First-principles data

Formula & Symmetry & System & Functional & Calculated band gap E$_{g}$ [eV] & experiment \\
\hline
half-Heusler ScNiSb & F$\bar{4}$3m & uniaxial [001] strain of -1.2% & DFT-PBEsol & 0.2 & unstrained ScNiSb (F-43m): band gap = 0.38 eV (Arrhenius fit of resistivity) \\
α-quartz SiO$_{2}$ & - & (0001)-plane biaxial strain: +1.2% & DFT-PBEsol & 5.6 & unstrained SiO2 (quartz, P3121): band gap = 9.0 eV (approximate) \\
w-BN & - & - & PBE+D3 & 5.2 & BN (hexagonal, P63/mmc): band gap = 6.0 eV \\
tetragonal PbTiO$_{3}$ & - & at a pressure of 5 GPa & DFT-PBE & 1.7 & - \\
LaPS4 & I-4 & - & HSE06@PBE & 2.4 & - \\
rocksalt RbBr & - & - & HSE06@PBE & 5.5 & band gap = 7.7 eV (single crystal) \\
cristobalite-type BAsO$_{4}$ & - & - & MS2 & 5.0 & - \\
Sr2ZnN2 & I4/mmm & +1.5% biaxial strain in the (001) plane & DFT-PBEsol & 0.8 & - \\